DFT results

formula; space group; system; method; remark; result; measured
Ruddlesden–Popper Sr3Ti2O7; I4/mmm; -; PBE; -; "a-axis lattice constant 3.933 angstrom; c lattice constant 20.466 angstrom"; a = 3.899, c = 20.315 Å (295 K, powder XRD)
Bi2Hg3S2Cl8; C2/m; -; r2SCAN0; -; calculated Eg^dir 5.00 eV; optical gap = 3.26 eV (at an unstated temperature, by optical measurement)
wurtz-stannite Cu2MgSiS4; -; -; B3LYP; -; calculated Eg^dir 3.23 eV; band gap = 3.2 eV (orthorhombic)
B3 BeSe; -; using the r²SCAN-relaxed structure; PBE0; -; calculated Eg^dir 6.06 eV; smallest direct gap = 5.5 eV (zincblende, direct gap at zone centre)
rhombohedral CsGeCl3; R3m; -; RPBE; it relaxed far from the starting structure; volume per atom 44 Å³ per atom; -
hexagonal ReB2; P63/mmc; -; PBE0; -; E_f -0.5 eV atom⁻¹; -
cubic Sb2O3; -; -; BEEF-vdW, with its ensemble's spread; -; E_f -1.3 eV atom⁻¹; formation enthalpy = -708.8 kJ/mol (cubic, 298 K)
Hg7InS6Cl5; P-1; -; LAK; -; volume per atom 27 Å³ per atom; volume = 25.02 Å³/atom (293 K, diffraction)
SiP2O7; Pa-3; -; PET-OMat, harmonic, on a structure that the potential relaxed and DFT didn't; without LO-TO splitting; maximum zone-center phonon frequency (no LO-TO splitting) 1306 cm-1; highest zone-centre phonon = 1234 cm⁻¹ (cubic, polycrystal, Ag mode, Raman spectroscopy)
Na2Zn3(SeO3)4; C2/c; using the r²SCAN-relaxed structure; HISS; -; calculated Eg^dir 5.92 eV; -
Ba2V4Te3O18; C2/c; using the r²SCAN-relaxed structure; r2SCANh; -; calculated Eg 4.0 eV; -
Mn4Nb2O9; P-3c1; -; PBE; of the electrons alone, at long wavelengths; "refractive index 2.76; refractive index anisotropy (Δn) 0.152"; -